First-principles data

Formula & Space group & Case & measured & Functional & Remark & top zone-centre optical mode [cm⁻¹] \\
\hline
Cu2TiS3 & C2/m & - & - & PET-OMAD-S (machine-learned potential) & without LO-TO splitting & 380 \\
Ag3WO3F3 & R3 & - & - & PET-OMat-S+D3(BJ) (machine-learned potential) & without LO-TO splitting & 823 \\
Ba4Au & Pm-3m & - & - & SG4 & without LO-TO splitting & 102 \\
Ge$_7$STe$_6$ & R-3m & using the Sn$_7$STe$_6$ cell parameters & - & r²SCAN & without LO-TO splitting & 154 \\
ThCs$_2$Br$_5$I & No. 107 & - & - & PBE0 & without LO-TO splitting & 186 \\
AlAuNi$_2$ & P4/mmm & - & - & PBEsol & without LO-TO splitting & 286 \\
rock-salt NSc & Fm-3m & +3% (110) biaxial strain & NSc (Fm-3m): highest zone-centre phonon 340.7 cm⁻¹ (film, spectroscopic ellipsometry) & optB88-vdW & without LO-TO splitting & 260 \\
CuPd$_5$Ti$_2$ & I4/mmm & -2.4% (001) biaxial strain & - & EAM (force field) & without LO-TO splitting & 281 \\
Ge$_2$Se$_5$Sn$_4$Te & P3m1 & -1.5% (11-20) biaxial strain & - & PBEsol & without LO-TO splitting & 171 \\
La$_2$MgY & I-4m2 & - & - & PET-MAD-S 1.6 (machine-learned potential) & without LO-TO splitting & 204 \\
Br$_4$ClISc$_2$ & Cm & - & - & rVV10 & without LO-TO splitting & 295 \\
InIr$_5$ & P-62m & - & - & PET-OMAD-S (machine-learned potential) & without LO-TO splitting & 203 \\
ordered In$_{0.4}$Al$_{0.6}$As & I-4m2 & - & - & PBEsol & without LO-TO splitting & 365 \\
AlBeGaTe$_4$ & I-4 & - & - & HSE06 & without LO-TO splitting & 458 \\
Br$_4$FrK$_3$ & Cmmm & - & - & PET-MAD-S 1.6 (machine-learned potential) & without LO-TO splitting & 130 \\
Cu$_2$LaLuO$_2$Se$_2$ & P4mm & -2% (100) biaxial strain & - & r2SCAN+D4 & without LO-TO splitting & 512 \\